PdNi (#166) by DFT (r2SCAN) -> lattice parameter along the a axis 2.682 Å, lattice parameter c 12.65 Å, crystal density 10.44 g/cm3, average distance from each atom to its closest neighbor 2.616 Å, average distance between Pd and its 12 nearest neighbours 2.649 Å
In4PN2Sb (#6) by DFT (r2SCAN) -> lattice parameter along the a axis 5.534 Å, unit-cell edge length b 3.855 Å, lattice parameter c 8.128 Å, crystal density 6.129 g/cm3, average distance from each atom to its closest neighbor 2.302 Å, angle β between the conventional lattice vectors a and c 90.39 degrees
ilmenite CdSnO3 (R-3) by DFT (r2SCAN) -> lattice parameter along the a axis 5.490 Å, lattice parameter c 15.06 Å, crystal density 7.071 g/cm3, average distance from each atom to its closest neighbor 2.092 Å [experiment: a = 5.453, c = 14.96 Å (ilmenite, 298 K); CdSnO3 (perovskite type, Pnma): density 7.615 g/cm³ (X-ray cell volume)]
GaAl3As3Sb (#160) by DFT (r2SCAN) -> lattice parameter along the a axis 8.206 Å, lattice parameter c 10.04 Å, crystal density 4.230 g/cm3, average distance from each atom to its closest neighbor 2.495 Å
Ga4B2N4AsP (#8) by DFT (r2SCAN) -> lattice parameter along the a axis 5.717 Å, unit-cell edge length b 9.347 Å, lattice parameter c 5.716 Å, crystal density 5.388 g/cm3, average distance from each atom to its closest neighbor 1.797 Å, angle β between the conventional lattice vectors a and c 111.1 degrees
Cd3Hg3Se5Te (#156) by DFT (r2SCAN) -> lattice parameter along the a axis 4.404 Å, lattice parameter c 21.56 Å, crystal density 6.703 g/cm3, average distance from each atom to its closest neighbor 2.678 Å, shortest bond length from Se to its first coordination sphere 2.649 Å, d_max from Se to its first coordination shell 2.688 Å
Na2LaScSeS3 (Pm) by DFT (r2SCAN) -> lattice parameter along the a axis 7.021 Å, unit-cell edge length b 4.037 Å, lattice parameter c 7.090 Å, crystal density 3.559 g/cm3, average distance from each atom to its closest neighbor 2.752 Å, angle β between the conventional lattice vectors a and c 109.9 degrees
La2SbSe (C2/m) by DFT (r2SCAN) -> lattice parameter along the a axis 6.356 Å, unit-cell edge length b 6.355 Å, lattice parameter c 6.345 Å, crystal density 6.201 g/cm3, average distance from each atom to its closest neighbor 3.173 Å, average distance between Se and its 6 nearest neighbours 3.176 Å
Cs3Rb2CuSb2 (R-3m) by DFT (r2SCAN) -> lattice parameter along the a axis 6.352 Å, lattice parameter c 29.02 Å, crystal density 4.307 g/cm3, average distance from each atom to its closest neighbor 3.301 Å
SiC (#187), -1% uniaxial strain parallel to [0001] by r2SCAN+rVV10 -> lattice parameter along the a axis 3.079 Å, lattice parameter c 6.759 Å, crystal density 2.400 g/cm3, average distance from each atom to its closest neighbor 1.778 Å, shortest bond length from Si to its first coordination sphere 1.778 Å, d_max from Si to its first coordination shell 1.778 Å [experiment: unstrained SiC (4-layer polytype, P63mc): density 3.19 g/cm³ (ceramic, sintered, mixed 4H/6H, powder with 0.22 wt% O)]
CoAsO4 (#12), +2.4% biaxial strain parallel to (100) by r2SCAN+D3(BJ) -> lattice parameter along the a axis 10.14 Å, unit-cell edge length b 2.892 Å, lattice parameter c 4.955 Å, crystal density 5.154 g/cm3, average distance from each atom to its closest neighbor 1.870 Å, shortest bond length from As to its first coordination sphere 1.825 Å
L12 TiPd3 (Pm-3m), +3% uniaxial strain along [111] by DFT (r2SCAN) -> lattice parameter along the a axis 3.915 Å, crystal density 10.17 g/cm3, average distance from each atom to its closest neighbor 2.734 Å, shortest bond length from Ti to its first coordination sphere 2.734 Å, d_max from Ti to its first coordination shell 2.802 Å, ⟨ε⊥⟩ -0.681 % [experiment: unstrained TiPd3 (Pm-3m): a = 3.82 Å (diffraction)]
MgSc2Sn (#123) by DFT (r2SCAN) -> lattice parameter along the a axis 4.540 Å, lattice parameter c 4.315 Å, crystal density 4.349 g/cm3, average distance from each atom to its closest neighbor 3.132 Å
Sc2PSe (#12) by DFT (r2SCAN) -> lattice parameter along the a axis 5.390 Å, unit-cell edge length b 5.374 Å, lattice parameter c 5.375 Å, crystal density 4.263 g/cm3, average distance from each atom to its closest neighbor 2.687 Å, average distance between P and its 6 nearest neighbours 2.690 Å
ilmenite-type LiNbO3 (R-3) by DFT (r2SCAN) -> lattice parameter along the a axis 5.209 Å, lattice parameter c 14.22 Å, crystal density 4.409 g/cm3, average distance from each atom to its closest neighbor 1.936 Å, average distance between Li and its 6 nearest neighbours 2.196 Å [experiment: a = 5.212, c = 14.356 Å (diffraction); LiNbO3 (point group 3m, R3c): density 4.7 g/cm³ (single crystal)]
TiPdCuIn (#216) by DFT (r2SCAN) -> lattice parameter along the a axis 6.310 Å, crystal density 8.795 g/cm3, average distance from each atom to its closest neighbor 2.732 Å
Au2Al2SSe3 (#5) by DFT (r2SCAN) -> lattice parameter along the a axis 11.94 Å, unit-cell edge length b 6.036 Å, lattice parameter c 6.054 Å, crystal density 6.293 g/cm3, average distance from each atom to its closest neighbor 2.376 Å, angle β between the conventional lattice vectors a and c 119.9 degrees
PbHg5Se2Te4 (Cm), at 2 GPa by DFT (r2SCAN) -> lattice parameter along the a axis 14.46 Å, unit-cell edge length b 4.550 Å, lattice parameter c 13.10 Å, crystal density 7.827 g/cm3, average distance from each atom to its closest neighbor 2.721 Å, average Pb-site bond length (4 nearest neighbors) 2.991 Å
rock-salt SrTe by DFT (r2SCAN) -> lattice parameter along the a axis 6.710 Å, crystal density 4.731 g/cm3, average distance from each atom to its closest neighbor 3.355 Å, average distance between Te and its 6 nearest neighbours 3.355 Å [experiment: a = 6.659 Å (rock-salt (B1)), density 4.83 g/cm³ (rock-salt)]
BeTe (P42/mnm) by DFT (r2SCAN) -> lattice parameter along the a axis 6.883 Å, lattice parameter c 4.012 Å, crystal density 4.774 g/cm3, average distance from each atom to its closest neighbor 2.428 Å [experiment: BeTe (F-43m): density 5.09 g/cm³]
Ni6Ga4AlIn (#139) by DFT (r2SCAN) -> lattice parameter along the a axis 4.126 Å, lattice parameter c 17.55 Å, crystal density 8.587 g/cm3, average distance from each atom to its closest neighbor 2.491 Å
NaAlSe2 (#5), +2.4% uniaxial strain parallel to [010] by DFT (r2SCAN) -> lattice parameter along the a axis 5.994 Å, unit-cell edge length b 14.51 Å, lattice parameter c 6.907 Å, crystal density 2.299 g/cm3, average distance from each atom to its closest neighbor 2.537 Å, shortest bond length from Al to its first coordination sphere 2.392 Å
GaAl2P2As (P3m1), at 2 GPa by DFT (r2SCAN) -> lattice parameter along the a axis 3.885 Å, lattice parameter c 9.509 Å, crystal density 3.482 g/cm3, average distance from each atom to its closest neighbor 2.362 Å, shortest bond length from P to its first coordination sphere 2.350 Å, d_max from P to its first coordination shell 2.368 Å
InAl2PAs2 (#156), +2% uniaxial strain parallel to [0001] by DFT (r2SCAN) -> lattice parameter along the a axis 4.044 Å, lattice parameter c 10.19 Å, crystal density 4.024 g/cm3, average distance from each atom to its closest neighbor 2.461 Å, shortest bond length from In to its first coordination sphere 2.573 Å, d_max from In to its first coordination shell 2.663 Å